Simulation summary

According to GGA-PBEsol, MoNi5 in Cmmm has a formation energy of -0.06 eV per atom.
At the r2SCAN+rVV10 level, MnAl3 in P42/mnm (remark: doubtful: it includes the strain energy of another functional's geometry) shows a formation energy of -0.13 eV per atom. As measured, MnAl3 (phase not stated) has a formation enthalpy of -15.3 kcal/mol, or -0.166 eV/atom (298 K).
At the optPBE-vdW level, CaIrO4 in C2/c shows a formation energy of -1.63 eV per atom.
At the PET-OMat-S (machine-learned potential) level, Sr2Cu2In2Se3S3 in Cm shows a formation energy of -0.92 eV per atom.
At the r2SCAN+D3(BJ)-ATM level, Hf2Ti2VSe10 in C2/m (remark: doubtful: it includes the strain energy of another functional's geometry) shows a formation energy of -1.29 eV per atom.
According to r²SCAN, Ba3Pb5 in Cmcm has a formation energy of -0.69 eV per atom.
According to LDA, CuAgHgSiSe2Te2 in Aem2 (remark: doubtful: it includes the strain energy of another functional's geometry) has a formation energy of -0.13 eV per atom.
At the PET-OMat-S (machine-learned potential) level, Sc4Pd2Ag in R-3m shows a formation energy of -0.53 eV per atom.
According to PET-OMat-S (machine-learned potential), InGa2B2N5 in P1 has a formation energy of -0.40 eV per atom.
At the SevenNet-0 (machine-learned potential) level, BaSb2Al2O7 in R32 shows a formation energy of -2.40 eV per atom.
At the MACE-MPA-0 (machine-learned potential) level, Nb5VW4 in P4/mmm shows a formation energy of -0.02 eV per atom.
At the BEEF-vdW level, SrAuBi in F-43m (remark: doubtful: it includes the strain energy of another functional's geometry) shows a formation energy of -0.67 eV per atom.
At the r2SCAN+D3(BJ) level, CaMgLa4Zn6 in I4/mmm shows a formation energy of -0.26 eV per atom.
At the HSE level, LiSr4TaNb2O12 in I4/mmm shows a formation energy of -2.99 eV per atom.
At the r²SCAN level, CsBeF3 in P212121 (remark: doubtful: it includes the strain energy of another functional's geometry) shows a formation energy of -3.35 eV per atom.
At the GGA-PBEsol level, Al3B2P4As in Cm shows a formation energy of -0.29 eV per atom.
At the PET-OMAD-S (machine-learned potential) level, Ti2WCu in P4/mmm shows a formation energy of -0.07 eV per atom.
At the optB88-vdW level, Ag6BiAsO8 in R3 (remark: doubtful: it relaxed to a cell whose proportions differ from the given one's by over 8%) shows a formation energy of -0.57 eV per atom.
At the r²SCAN level, Ga2SeSTe in Cc shows a formation energy of -0.66 eV per atom.
According to r²SCAN, AlInGa2P3Sb in Pm has a formation energy of -0.41 eV per atom.
At the HSE level, Lu2ZrO5 in Cmcm shows a formation energy of -3.66 eV per atom.
According to BLYP, BaTiH4 in R-3m (remark: doubtful: it includes the strain energy of another functional's geometry) has a formation energy of -0.29 eV per atom.
At the GGA-PBEsol level, FrCs3H4O4 in P1 shows a formation energy of -1.34 eV per atom.
At the HSE level, AlSb in P42/mnm (remark: doubtful: it includes the strain energy of another functional's geometry) shows a formation energy of -0.21 eV per atom. Experiment gives AlSb (F-43m) a formation enthalpy of -50.4 kJ/mol.
According to GGA-PBEsol, Be4Si4SbNAs6 in P1 has a formation energy of -0.14 eV per atom.
At the r²SCAN level, WAlO4 in Cmmm shows a formation energy of -2.66 eV per atom.
At the rSCAN level, Sc6AlN7 in Immm (remark: doubtful: it includes the strain energy of another functional's geometry) shows a formation energy of -2.06 eV per atom.
According to GGA-PBEsol, Y3Sc2 in R-3m has a formation energy of 0.06 eV per atom.
According to SevenNet-0 (machine-learned potential), AgCuF6 in R-3 has a formation energy of -1.14 eV per atom.
According to MACE-MPA-0 (machine-learned potential), Sc3InS6 in R3 has a formation energy of -1.53 eV per atom.
According to LDA, Ti4TaRu in C2/m (remark: doubtful: it includes the strain energy of another functional's geometry) has a formation energy of -0.23 eV per atom.
According to MACE-MPA-0 (machine-learned potential), CoNi3Cu10 in C2 has a formation energy of 0.05 eV per atom.